Calculated properties

Within GW (G0W0 from r2SCAN), ZrTeSe₄ (space group C2/m) (+3% biaxial strain parallel to (100)) is found to have a calculated VBM–CBM gap of 0.93 eV.

MnP-type NiGe was studied in SOGGA11, where its density of electronic states g(E) within roughly 0.2 eV on either side of the Fermi level equals 0.326 states/eV per atom.

NaNCO (space group R3m) was studied in vdW-DF-cx, where its effective mass of electrons equals 0.62 m0.

trirutile NiTa₂O₆ was studied in PET-OMat-S (machine-learned potential), where its atomic volume equals 11.7 Å³/atom. Experiment gives NiTa2O6 (P42/mnm) a volume of 11.33 Å³/atom (diffraction).

Sb2Se3 (space group R-3c) was studied in r²SCAN, where its E_f equals -0.19 eV per atom. Experiment gives Sb2Se3 (Pnma) a formation enthalpy of -128 kJ/mol (at 298.15 K, by direct synthesis calorimetry).

Within HSE06, Pt4B (space group R-3m) is found to have a density of electronic states g(E) within roughly 0.2 eV on either side of the Fermi level of 0.460 states/eV per atom.

Within PET-OMat-S (machine-learned potential), La₂SbSe (space group Fd3̄m) is found to have a transverse acoustic velocity vT in polycrystalline form of 2.169 km s⁻¹ and an elastic-constant Debye temperature TD of 227.5 K.

Y3Lu3Ta2O14 (space group C2) was studied in LDA (remark: doubtful: it includes the strain energy of another functional's geometry), where its E_f equals -3.75 eV per atom.

Within HSE06, NaBiPb2O6 (space group C2/m) is found to have an effective mass of electrons of 0.48 m0.

Sc₈Si₂N₂Se₃S (space group C2/m) was studied in r²SCAN, where its atomic volume equals 17.9 Å³/atom.

Within PBEsol, Co2Fe3Sn3 (space group Pmmm) is found to have an E_f of 0.10 eV per atom.

Within evGW0@r2SCAN, TiVO₃ (space group R3c) is found to have a calculated Eg^dir of 1.040 eV.

LaLuO₃ (space group P3m1) (-1.6% biaxial strain parallel to (112̄0)) was studied in PET-OMat-S (machine-learned potential), where its strain energy equals 3.307 meV/atom and its direction-averaged in-plane stress σip (positive for tension) equals -2.292 GPa.

Within vdW-DF3-opt1, Hf₈W (space group I4/mmm) is found to have a density of electronic states g(E) within roughly 0.2 eV on either side of the Fermi level of 1.516 states/eV per atom.

Within PBEsol, SrTiH₄ (space group R3̄m) (P = 2 GPa) (remark: without LO-TO splitting) is found to have a highest optical phonon frequency at Γ of 1570 cm^-1.

Within r²SCAN, Mg₆NiGa₂ (space group P6̄2m) (remark: doubtful) is found to have a density of electronic states g(E) within roughly 0.2 eV on either side of the Fermi level of 0.351 states/eV per atom.

BaCa2Zn2CdIn (space group R3m) was studied in PBEsol, where its calculated VBM–CBM gap equals 0.00 eV.

Pt₂Cu₃Au₃ (space group P2/m) (P2/m ordering, 53% unlike pairs) was studied in r²SCAN, where its atomic volume equals 15.0 Å³/atom.

Within rev-vdW-DF2, BaB₂O₃F₂ (space group P31m) (in the PbB₂O₃F₂ lattice) is found to have a calculated VBM–CBM gap of 7.60 eV.

Ti₃SbO₂ (space group P3̄m1) was studied in r2SCAN+rVV10, where its atomic volume equals 12.8 Å³/atom.

Cd₂Sn₂STe₃ (space group P4mm) (in the Pb₂Sn₂STe₃ lattice) was studied in v2-sregTM (remark: doubtful), where its 589 nm extinction coefficient equals 2.330.

Fe4CoAl2 (space group R-3m) (at 4 GPa) was studied in PBEsol, where its lattice constant a equals 3.934 Å, its lattice constant c equals 17.18 Å, its density equals 7.273 g/cm³, its mean nearest-neighbour distance equals 2.376 Å, its shortest Al–neighbor distance in the first coordination shell equals 2.418 Å and its longest center-to-vertex distance in the Al coordination polyhedron equals 2.811 Å.

Within HSE06, Rh₂GeAs (space group Pmc2₁) is found to have a calculated VBM–CBM gap of 0.00 eV.

NiPtF6 (space group R-3) was studied in r²SCAN, where its largest atomic spin magnetic moment equals 1.729 μB.

BiO2 (space group I41/amd) was studied in MS-B86bl, where its density of electronic states g(E) within roughly 0.4 eV on either side of the Fermi level equals 0.288 states/eV per atom and its E − E_rutile equals -3.30 meV/atom.

Within EAM (force field), Ni₅Al₃ (space group P3m1) (remark: doubtful: it relaxed to a cell whose proportions differ from the given one's by over 8%) is found to have a G_VRH of 33.91 GPa, a Young's modulus (Voigt–Reuss–Hill average) of 89.61 GPa, an elastic stiffness c11 of 134.2 GPa, an elastic stiffness c12 of 68.10 GPa, an elastic stiffness c13 of 50.24 GPa and an elastic stiffness c33 of 146.1 GPa. When Ni5Al3 (Cmmm) is measured, the Young's modulus is 196 GPa.

CuAl₂S₃I (space group Cm) was studied in r²SCAN, where its hole effective mass (harmonic mean over directions) equals 1.420 m0.

Within LDA, IrRhPt₄Al₈ (space group P2/m) (remark: doubtful: it includes the strain energy of another functional's geometry) is found to have an E_f of -1.05 eV per atom.

MoMnAs (space group P4/nmm) (under uniaxial strain of +1.5% in the [100] direction) was studied in PBEsol, where its lattice constant c equals 6.333 Å, its density equals 8.304 g/cm³, its mean nearest-neighbour distance equals 2.513 Å, its shortest Mn–neighbor distance in the first coordination shell equals 2.450 Å, its longest center-to-vertex distance in the Mn coordination polyhedron equals 2.785 Å and its mean transverse normal strain equals -0.643 %.

Within MACE-MPA-0 (machine-learned potential), Cr₃FeS₄ (space group I4̄2m) is found to have a G_VRH of 8.72 GPa, a Young's modulus (Voigt–Reuss–Hill average) of 24.83 GPa, an elastic stiffness c11 of 62.77 GPa, an elastic stiffness c12 of 52.07 GPa, an elastic stiffness c13 of 50.02 GPa and an elastic stiffness c33 of 59.55 GPa.

MnN₂Se₂ (space group P3̄m1) was studied in LDA (remark: doubtful: it includes the strain energy of another functional's geometry), where its E_f equals -0.21 eV per atom.

Within LDA, MnRhNiGa (space group Pmmm) is found to have a density of electronic states g(E) within roughly 0.2 eV on either side of the Fermi level of 0.445 states/eV per atom, an average Fermi velocity of 4.008 10⁵ m/s, a near-EF spin polarization of 6.92 %, a G_VRH of 81.48 GPa, a Young's modulus (Voigt–Reuss–Hill average) of 216.8 GPa and a largest atomic spin magnetic moment of 3.388 μB.